crystal & symmetry & system & method & remark & result & observed \\
\hline
Co6Pd & R-3m & - & DFT-PBEsol & - & unit-cell parameter a 2.516 Å; unit-cell edge length c 42.69 Å & - \\
C2FeSc2 & C2/m & - & DFT-PBEsol & - & unit-cell parameter a 10.14 Å; b lattice parameter 4.606 Å; unit-cell edge length c 6.203 Å & - \\
NTa & I41md & - & DFT-r2SCAN & - & unit-cell parameter a 2.901 Å; unit-cell edge length c 10.24 Å; density 15.02 g cm⁻³; average distance from each atom to its closest neighbor 2.215 Å; mean bond length at the Ta site for 6-fold coordination 2.228 Å & NTa (phase not stated): density 14.4 g/cm³ \\
AsGa8Sb7 & Amm2 & - & DFT-r2SCAN & - & unit-cell parameter a 4.304 Å; b lattice parameter 17.18 Å; unit-cell edge length c 12.13 Å & - \\
PtS3Se3Sn2 & P3m1 & Te at the Se position (site 1 of 3), 1 in 12 & r2SCAN+D3(BJ) & - & unit-cell parameter a 3.716 Å; unit-cell edge length c 17.54 Å; average distance from the dopant site to its 3 nearest neighbors 2.847 Å; relative change in volume per atom 1.117 % & - \\
Ti2Ru & I4/mmm & V substituting for Ti, 1 in 18 & DFT-r2SCAN & - & unit-cell parameter a 3.068 Å; unit-cell edge length c 9.587 Å; average distance from the dopant site to its 14 nearest neighbors 2.861 Å; relative change in volume per atom -0.846 % & - \\
Ag2Ca3Ga & P4/mmm & La at the Ca position (next to 8 Ag), 16.7% La & DFT-r2SCAN & - & unit-cell parameter a 3.666 Å; unit-cell edge length c 11.24 Å; average distance from the dopant site to its 8 nearest neighbors 3.244 Å; relative change in volume per atom 1.677 % & - \\
FeNiZr4 & I422 & Co at the Fe position, 1 in 4 & DFT-r2SCAN & - & unit-cell parameter a 6.335 Å; unit-cell edge length c 5.524 Å; average distance from the dopant site to its 10 nearest neighbors 2.733 Å; relative change in volume per atom -0.510 % & - \\
CuC2N3 & Cmcm & - & r2SCAN+D3(BJ) & doubtful & unit-cell parameter a 3.392 Å & a = 3.563, b = 6.111, c = 15.259 Å (293 K, powder X-ray diffraction, on the paper's own axes) \\
MnPSr & P4/nmm & Fe at the Mn position, 1 in 8 & DFT-r2SCAN & doubtful & unit-cell parameter a 3.832 Å; unit-cell edge length c 9.434 Å; average distance from the dopant site to its 4 nearest neighbors 2.295 Å; relative change in volume per atom 2.390 % & - \\
Au3BaSi & P21/m & As at the Si position, 1 in 6 & DFT-r2SCAN & - & unit-cell parameter a 4.649 Å; b lattice parameter 9.217 Å; unit-cell edge length c 5.330 Å; average distance from the dopant site to its 6 nearest neighbors 2.729 Å; relative change in volume per atom 0.426 % & - \\
Co3Fe2Ni4 & C2/m & - & DFT-PBEsol & - & unit-cell parameter a 10.55 Å; b lattice parameter 3.446 Å; unit-cell edge length c 5.516 Å & - \\
Bi2La3S & P-3m1 & C at the S position, 1 in 4 & DFT-r2SCAN & - & unit-cell parameter a 4.502 Å; unit-cell edge length c 11.08 Å; average distance from the dopant site to its 6 nearest neighbors 2.860 Å; relative change in volume per atom -1.363 % & - \\
geikielite (MgTiO3) & R-3 & Lu substituting for Mg, 1 in 8 & DFT-r2SCAN & - & unit-cell parameter a 5.093 Å; unit-cell edge length c 13.98 Å; average distance from the dopant site to its 6 nearest neighbors 2.195 Å; relative change in volume per atom 2.304 % & - \\
wurtzite-stannite Cu2HgSe4Si & - & - & DFT-r2SCAN & - & unit-cell parameter a 8.034 Å; b lattice parameter 6.810 Å; unit-cell edge length c 6.588 Å & - \\
chalcopyrite AgGaS2 & - & W at the Ga position, 1 in 10 & DFT-HSE06 & - & unit-cell parameter a 5.763 Å; unit-cell edge length c 10.54 Å; average distance from the dopant site to its 4 nearest neighbors 2.307 Å; relative change in volume per atom 0.465 % & - \\